First-principles data

compound & symmetry & system & method & remark & result & experiment \\
\hline
Sr$_2$ScNbO$_6$ & I4/m, #87 & +1.5% uniaxial strain along [100] & r2SCAN & doubtful: the result may have an error that comes from the set-up or the analysis & CBM effective mass 0.79 mₑ & - \\
ScInNb$_2$S$_4$Se$_4$ & - & two-dimensional (2D) nanosheet, +1% biaxial strain in its plane & PBEsol & - & DOS near E$_F$ (about ±0.2 eV) 0.173 states/eV per atom & - \\
WTi$_2$CrN$_4$ & P$\bar{3}$m1, #164 & - & PBE & not the ground state; doubtful & electron spin polarization in an energy window around E$_F$ -15.95 % & - \\
La$_3$Ni$_2$B$_2$N$_3$ & I4/mmm, #139 & -2.4% biaxial strain in the (001) plane & r2SCAN & - & unit-cell parameter a 3.667 angstrom; c lattice constant 20.46 angstrom; D$_{calc}$ 7.216 g/cm³; mean NN distance 2.042 angstrom; shortest bond length from La to its first coordination sphere 2.583 angstrom; longest La–neighbour distance in the first coordination sphere 2.647 angstrom & unstrained La3Ni2B2N3 (tetragonal, I4/mmm): a = 3.725 Å, density = 6.942 g/cm³ (calculated from X-ray cell) \\
3C-Ag & - & - & WC & - & DOS near E$_F$ (about ±0.2 eV) 0.270 states/eV per atom; mean magnitude of the group velocity on the Fermi surface 14.02 10⁵ m/s & - \\
AlB7N8 & Fmm2 & at 0.5 GPa & r2SCAN+D3(BJ) & - & computed E$_{gap}$ 4.3 eV & - \\
GeSi11 & Cm & -0.8% biaxial strain in the (001) plane & LDA & - & total energy per atom referenced to zero strain 1.552 meV per atom; avg. in-plane stress (+ = tension) -1.590 GPa & - \\
GeSe & - & sheet, +1.6% biaxial strain in its plane & PBEsol & - & computed minimum vertical band gap 1.018 eV & - \\
NbVO5 & Cm & +1.6% biaxial strain in the (001) plane, other dimensions held & rSCAN & - & computed E$_{gap}$ 1.9 eV & - \\
TaSi$_2$ & I4/mmm, #139 & - & PBEsol & - & V/N 14 Å3/atom & TaSi2 (P6422): volume = 14.47 Å³/atom (diffraction) \\
Ga$_5$AlN$_6$ & P31m, #157 & +3% biaxial strain in the (0001) plane & HSE06@PBE & - & computed minimum vertical band gap 3.115 eV & - \\
wurtzite MgS & P63mc & - & r2SCAN & - & lowest zone-center optical phonon frequency (negative if imaginary) 93.12 cm-1 & - \\
ordered GeS$_{0.5}$Se$_{0.5}$ & - & two-dimensional (2D) nanosheet, +1.2% biaxial strain in its plane & HSE06@PBE & - & computed minimum vertical band gap 1.873 eV & - \\
InAl2As3 & P3m1 & - & PBEsol & - & CBM effective mass 0.06 mₑ & - \\
Ti$_2$VS$_4$Se$_2$ & - & two-dimensional (2D) nanosheet & LDA & doubtful & work function φ 5.8 eV & - \\
HfZr$_3$Nb$_2$N$_6$ & P3m1, #156 & - & PBEsol & - & unit-cell parameter a 3.179 angstrom; c lattice constant 15.47 angstrom; D$_{calc}$ 8.855 g/cm³; mean NN distance 2.233 angstrom & - \\
ordered Hf$_{0.5}$Ti$_{0.5}$I$_4$ & P2, #3 & - & HSE06 & - & computed minimum vertical band gap 2.015 eV & - \\
InGa$_2$AlSb$_4$ & P1, #1 & P1 order with 80% unlike pairs & LAK & doubtful: it includes the strain energy of another functional's geometry & energy relative to the Cm ordering -1.695 meV per atom & - \\
FeNiBr$_4$ & - & two-dimensional (2D) nanosheet & PBE & - & DOS near E$_F$ (about ±0.2 eV) 0.658 states/eV per atom; electron spin polarization in an energy window around E$_F$ -99.99 %; maximum atom-resolved spin moment 3.514 Bohr magnetons & - \\
SnSe & Cmcm, #63 & -1.5% uniaxial strain along [100], other dimensions held & r2SCAN & - & CBM effective mass 0.22 mₑ & - \\
Ba$_3$HfTi$_2$O$_9$ & P4/mmm, #123 & - & r2SCAN & doubtful & directionally averaged hole effective mass (harmonic mean) 1.186 mₑ & - \\
InAlO$_3$ & R32, #155 & - & LDA & - & V/N 10 Å3/atom & - \\
NbSe$_2$ & - & two-dimensional (2D) nanosheet & PBE & - & DOS near E$_F$ (about ±0.2 eV) 0.908 states/eV per atom; in-plane ⟨Y$_{2D}$⟩ 77.50 N/m & - \\
Hg$_3$S$_2$Te & P3m1, #156 & on the lattice of Cd3S2Te & Stillinger-Weber (force field) & - & bulk modulus B 56 GPa & - \\